First-principles data

| compound | space group | case | theory | remark | result | observed |
|---|---|---|---|---|---|---|
| aluminum diboride | P6/mmm | - | HSE06 hybrid DFT | - | frequency of the lowest Γ-point optical mode (negative values denote imaginary frequencies) 300.9 1/cm | - |
| AlZnTa2 | Amm2 | +2% biaxial strain parallel to (001) | PET-MAD-S 1.6 (machine-learned potential) | without LO-TO splitting | maximum zone-center phonon frequency (no LO-TO splitting) 371 1/cm | - |
| CdAs2PbO6 | R3 | - | DFT-LDA | - | conduction-band effective mass 2.17 m₀ | - |
| Ta4GeSi | I422 | on the lattice of Hf4GeSi | GGA-PBEsol | - | resistivity ρ at 300 K 79.7 uOhm cm | - |
| potassium hexafluorobromate | R-3 | - | r2SCAN+D4 | without LO-TO splitting | maximum zone-center phonon frequency (no LO-TO splitting) 564 1/cm | highest zone-centre phonon = 566 cm⁻¹ (powder, Raman spectroscopy at room temperature) |
| MoVNb2 | Fm-3m | - | HSE06 hybrid DFT | - | volume per atom 16.0 Å^3/atom | - |
| Cs3SO4F | P-43m | - | HSE06 hybrid DFT | - | mass density 3.996 g/cm3; mean nearest-neighbor separation 2.151 Å; lattice constant a 5.977 Å; ⟨d⟩ from the S site to its 4 NNs 1.482 Å | - |
| Cu3TiSc2 | Cmmm | constrained to the Sc2TiPd3 lattice | rev-vdW-DF2 | - | total magnetic moment per atom 0.16 Bohr magnetons per atom | - |